Calculated properties

tetragonal Mg2ZrCu in I4/mmm, tetragonal
functional: PET-OMat-S (machine-learned potential)
B_0: 67 GPa

AgTlSe in Pnma
functional: r²SCAN
B_0: 45 GPa

orthorhombic YNi4Ge in Cmmm, orthorhombic
functional: PET-OMat-S (machine-learned potential)
B_0: 143 GPa

HfTaSnSe6 in P3m1
functional: rVV10
B_0: 37 GPa

monoclinic Ba2SiS2Se2 in P21/m, monoclinic
functional: GGA-PBEsol
B_0: 33 GPa

tetragonal ScAg2GaS4 in I-4, tetragonal
functional: GGA-PBEsol
B_0: 69 GPa

hexagonal CaRhP in P63/mmc, hexagonal
functional: HSE
B_0: 99 GPa

TaNbV2C2 in P3m1
functional: GGA-PBEsol
B_0: 240 GPa

monoclinic SrCa5Se6 in C2/m, monoclinic
functional: PET-OMat-S (machine-learned potential)
B_0: 48 GPa

orthorhombic Al2Cu in Pmmm, orthorhombic
functional: GGA-PBEsol
B_0: 85 GPa
experiment: Al2Cu (I4/mcm): bulk modulus = 117 GPa (powder, equation of state fit)

rhombohedral SrAlInSnO6 in R3, rhombohedral
functional: GGA-PBEsol
B_0: 149 GPa

Ti4WZn3 in P4/mmm
functional: PET-OMat-S (machine-learned potential)
B_0: 119 GPa

InSi5 in P4/mmm
functional: PET-OMAD-S (machine-learned potential)
B_0: 72 GPa

rhombohedral Mg3Ti2 in R-3m, rhombohedral
functional: GGA-PBEsol
B_0: 61 GPa

orthorhombic BaN6 in Fddd, orthorhombic
functional: GGA-PBEsol
B_0: 33 GPa
experiment: BaN6 (P21/m): bulk modulus = 42 GPa

tetragonal NbCu2 in I4/mmm, tetragonal
functional: PET-OMat-S (machine-learned potential)
B_0: 150 GPa

Cd2BeSSe2 in P3m1
functional: GGA-PBEsol
B_0: 60 GPa

orthorhombic ordered Ba0.75Sr0.25PtNi in Pmm2, orthorhombic
functional: MACE-MPA-0 (machine-learned potential)
B_0: 80 GPa

cubic MgNbOsGa in F-43m, cubic
functional: GGA-PBEsol
B_0: 183 GPa

TiNiAg in I4mm
functional: HSE
B_0: 146 GPa

TiTeSe2S2 in P-1
functional: rVV10
B_0: 36 GPa

Nb2TiMo in F-43m
functional: PET-OMAD-S (machine-learned potential)
B_0: 154 GPa

NaAgIn2S4 in I-4
functional: GGA-PBEsol
B_0: 48 GPa

tetragonal HfNi4Al3 in P4/mmm, tetragonal
functional: PET-OMat-S (machine-learned potential)
B_0: 157 GPa